Calculated properties

| Crystal | Space group | System | experiment | Functional | Remark | Result |
|---|---|---|---|---|---|---|
| HfMoO5 | Pm | +3% biaxial (001) strain at constant perpendicular cell length | - | DFT (PBE) | - | direction-averaged hole mass m_h (harmonic mean) 2.325 m_e; elastic strain energy 21.30 meV atom⁻¹; average in-plane stress (tensile positive) 7.625 GPa |
| Rb3ScV2O8 | P-3m1 | - | - | PBE+U | - | maximum site-projected spin moment 0.000 μ_B |
| antimony telluride (Sb2Te3) | - | freestanding sheet | - | SCAN | - | electron affinity (EA) 4.24 eV |
| Ca2MnSi2O7 | P-42_1m | - | - | PBE+U | - | a-axis lattice constant 8.016 angstrom; lattice parameter c 5.119 angstrom |
| scandium niobate (ScNbO4) | Cmmm | - | - | AM05 | - | conduction-band effective mass 0.82 m_e |
| HfRe2 | P63/mmc | - | - | SevenNet-l3i5 (machine-learned potential) | - | V/N 17.4 Å³/atom |
| Ga5AlN6 | R3 | -2.4% biaxial strain in the (0001) plane | - | PET-OMat-S (machine-learned potential) | - | V/N 11.1 Å³/atom |
| Bi5SbSe2Te7 | P3m1 | +0.5% (0001) biaxial strain | - | HSE06@PBE | - | calculated band gap 0.33 eV |
| barium monogermanide (BaGe) | Cmcm | - | - | DFT (r2SCAN) | doubtful: it includes the strain energy of another functional's geometry | formation energy per atom -0.70 eV atom⁻¹ |
| FeYAsS | P4/nmm | antiferromagnetic order between adjacent (001) planes | - | WC | doubtful: it includes the strain energy of another functional's geometry | energy difference E − E(FM start) 2.68 meV per Fe atom |
| indium disilicate (In2Si2O7) | C2/m | +0.75% (100) biaxial strain | - | DFT (PBE) | - | calculated smallest direct gap 2.615 eV |
| PdCo2GeSi2 | P4mm | at 4 GPa | - | DFT (r2SCAN) | doubtful | V/N 12.4 Å³/atom |
| SrMg2PAs | P4mm | - | - | HSE03 | - | calculated band gap 2.13 eV |
| L12 Ni3Fe | Pm-3m | -1.2% biaxial strain in the (001) plane | - | CHGNet 0.3.0 (machine-learned potential) | - | elastic strain energy 1.142 meV atom⁻¹; average in-plane stress (tensile positive) -1.359 GPa |
| V2CN | R-3m | - | - | DFT-LDA | - | average DOS within approximately ±0.2 eV of the Fermi level 0.569 states/eV per atom; Fermi velocity averaged over the Fermi surface 3.632 10⁵ m/s |
| orthorhombic perovskite YGaO3 | - | - | - | MACE-MPA-0 (machine-learned potential) | - | formation energy per atom -2.85 eV atom⁻¹ |
| CuAu-ordered AlGaAs2 | P-4m2 | -3% biaxial strain in the (110) plane | - | DFT (PBE) | without LO-TO splitting | top zone-centre optical mode 367 1/cm |
| AgGaSeS | I2_12_12_1 | - | - | LAK | - | V/N 24.4 Å³/atom |
| ordered Ta0.5Nb0.5N | P-3m1 | - | - | MACE-MPA-0 (machine-learned potential) | - | min. optical phonon freq. at Γ (imag. as negative) 92.54 1/cm |
| beta-gallium(II) sulfide | - | +1.5% (0001) biaxial strain | - | r²SCAN+D3(BJ) | - | min. optical phonon freq. at Γ (imag. as negative) 22.88 1/cm |
| silver bismuth sulfide (AgBiS2) | R-3m | +2.4% uniaxial strain parallel to [11-20] | - | CHGNet 0.3.0+D3(BJ) (machine-learned potential) | - | min. optical phonon freq. at Γ (imag. as negative) -73.44 1/cm |
| trinickel boride (Ni3B) | Pnma | at a pressure of 12 GPa | Ni3B (Pnma): a = 5.227, b = 6.613, c = 4.39 Å (powder XRD, on the paper's own axes); Ni3B (Pnma) at ambient pressure: density 8.17 g/cm³ (298 K) | DFT (r2SCAN) | - | a-axis lattice constant 5.081 angstrom; length of lattice vector b 6.460 angstrom; lattice parameter c 4.275 angstrom; ρ 8.846 g cm⁻³; mean nearest-neighbour (NN) spacing 1.986 angstrom; minimum first-shell distance around Ni 1.985 angstrom |
| KCdBi | P4/nmm | - | - | DFT (PBEsol) | - | V/N 33.0 Å³/atom |
| ZnTe | P63mc | +1% uniaxial strain along [0001] | unstrained ZnTe (cubic, F-43m): band gap 2.25 eV (300 K) | TPSS | - | calculated band gap 1.53 eV |